- In$_3$Ca$_8$ (P$\bar{1}$, #2): DFT-r2SCAN volume 33.3 Å³/atom
- TiGeO4 (Cmmm): r2SCAN+rVV10 volume 9.8 Å³/atom
- Rb3LaSb2O6 (P-3m1): DFT-HSE06 volume 21.7 Å³/atom
- Mo15S19 (P63/m): DFT-r2SCAN volume 20.8 Å³/atom; vs measured: volume 20.46 Å³/atom (diffraction)
- MnBaB$_2$O$_5$ (P2$_1$/c, #14): DFT-r2SCAN volume 12.9 Å³/atom
- Nb2CP (P63/mmc): DFT-PBEsol volume 13.3 Å³/atom
- SnAl$_2$CdAs$_4$ (I$\bar{4}$2m, #121): HSE06+D3 volume 24.4 Å³/atom
- Tl5Re6Se8Cl7 (R3c): r2SCAN+rVV10 volume 25.5 Å³/atom